1. ordered MoSe0.5S1.5 (P3m1): vdW-DF-cx computed energy band gap 0.8 eV; vs experiment: MoSe0.5S1.5 (alloy, P63/mmc): optical gap 1.79 eV (1 layer, photoluminescence)